Q: What does rev-vdW-DF2 give for Bi2Se3 [P-3m1]?
A: The cell volume per atom is 29.8 Å³/atom.
Measurements on Bi2Se3 (R-3m) find a volume of 28.38 Å³/atom (diffraction).

Q: What does DFT-r2SCAN give for Fe14AlSn [Cmmm, orthorhombic] (under biaxial strain of +1% in the (010) plane)?
A: The cell volume per atom is 12.6 Å³/atom.

Q: What does MACE-MPA-0 (machine-learned potential) give for Co2Al3 [I4/mmm, tetragonal]?
A: The cell volume per atom is 12.2 Å³/atom.

Task: estimate the SevenNet-l3i5 (machine-learned potential) result for La4ScSbSe2 [P2/m, monoclinic] (remark: doubtful: it relaxed to a cell whose proportions differ from the given one's by over 8%).
Answer: formation energy -1.10 eV per atom

Q: What does r2SCAN-L give for MgSnSb2O8 [C2/m]?
A: The theoretical Eg is 0.95 eV.

Task: estimate the DFT-r2SCAN result for Ir7Ni [Fm-3m, cubic] (uniaxially strained by +1.5% along [110]).
Answer: near-Fermi-level density of states (DOS, window half-width ≈ 0.2 eV) 0.816 states/eV per atom, spin polarization near EF -9.61 % and largest local magnetic moment (spin contribution) 1.099 μ_B

Task: estimate the r2SCAN+D4 result for oxygen (O) [P42/mnm, tetragonal] (2 GPa).
Answer: absorption edge at α = 10 μm⁻¹ 6.646 eV, R(589 nm) 3.199 %, 589 nm refractive index 1.436, absorption index k at 589 nm 0.000, 193 nm refractive index 1.876 and absorption index k at 193 nm 0.077
In the lab, O2 (solid) at ambient pressure shows a refractive index of 1.25 (4 K).

Task: estimate the DFT-r2SCAN result for HfWSi2C4 [P3m1, trigonal] (P3m1 atomic arrangement with 30% mixed pairs).
Answer: mass per unit volume 7.828 g cm⁻³, mean nearest-neighbor separation 1.945 Å, a-axis length 3.219 Å and c 22.05 Å

Q: What does DFT (LDA) give for RuPtAl2 [P4/mmm, tetragonal] (remark: without LO-TO splitting)?
A: The highest optical phonon frequency at Γ is 343 1/cm.

Q: What does DFT (LDA) give for KAgCl3 [R-3c, rhombohedral] (under biaxial strain of -1.6% in the (0001) plane)?
A: The near-Fermi-level density of states (DOS, window half-width ≈ 0.2 eV) is 0.268 states/eV per atom, the strain energy is 1.917 meV per atom and the average in-plane stress (tensile positive) is -0.813 GPa.

Task: estimate the HISS result for a 2D sheet of NpSO5.
Answer: E_vac − E_CBM 4.79 eV

Task: estimate the MACE-MPA-0 (machine-learned potential) result for Hf2PdSi2 [C2/m, monoclinic].
Answer: cell volume per atom 16.7 Å³/atom

Q: What does PET-OMat-S (machine-learned potential) give for Co2Pt2Ni3 [R-3m, rhombohedral]?
A: The formation energy is 0.02 eV per atom.

Q: What does DFT-HSE06 give for Ba3NbFe2S9 [P-3m1, trigonal]?
A: The cell volume per atom is 22.5 Å³/atom.

Task: estimate the LAK result for Al4CO4 [Cmc21] (+6.75% shear strain between [010] and [100]).
Answer: absorption edge at α = 10 μm⁻¹ 5.690 eV, R(589 nm) 7.915 %, 589 nm refractive index 1.783, absorption index k at 589 nm 0.000, 193 nm refractive index 2.218 and absorption index k at 193 nm 0.303
Measurements on unstrained Al4CO4 (orthorhombic) find a refractive index of 2.01 (at 589 nm, greatest principal value).

Q: What does PET-OMat-S (machine-learned potential) give for ZnIn2PbAs4 [I-42m, tetragonal]?
A: The formation energy is -0.13 eV per atom.

Q: What does HSEsol give for A15 Ti3Ir (uniaxially strained by +1% along [001])?
A: The theoretical Eg is 0.00 eV.
Measurements on unstrained Ti3Ir (A15, Pm-3n) find a band gap of 0 eV (a metal, no gap).

Q: What does DFT-PBEsol give for CdO [Fm-3m] (+1.5% uniaxial strain along [001])?
A: The softest optical mode frequency at q = 0 (negative if unstable) is 216.8 1/cm.

Q: What does DFT-r2SCAN give for BaPd2S4 [P21/m, monoclinic] (under biaxial strain of -0.8% in the (001) plane)?
A: The average electron effective mass is 0.85 m0.

Q: What does DFT-r2SCAN give for Ba4AgAuO6 [Cmcm, orthorhombic]?
A: The hole effective mass (harmonic mean over directions) is 0.866 m0.

Q: What does DFT-PBEsol give for Fe2Co3Al [C2/m, monoclinic]?
A: The average nearest-neighbor distance at the 14-coordinate Al site is 2.594 Å.

Q: What does DFT-PBEsol give for tungsten mononitride (WN) [I41md, tetragonal]?
A: The near-Fermi-level density of states (DOS, window half-width ≈ 0.2 eV) is 0.373 states/eV per atom and the mean Fermi speed is 5.937 10⁵ m/s.

Q: What does PET-MAD-S 1.6 (machine-learned potential) give for Y2As [P4/nmm, tetragonal]?
A: The cell volume per atom is 25.1 Å³/atom.

Q: What does HSE06+BSE give for MgC4O4 [I41/amd]?
A: The binding energy of the lowest zero-momentum exciton is 2.377 eV, the lowest bright exciton energy is 4.332 eV and the 589 nm refractive index with excitonic contributions included is 1.891.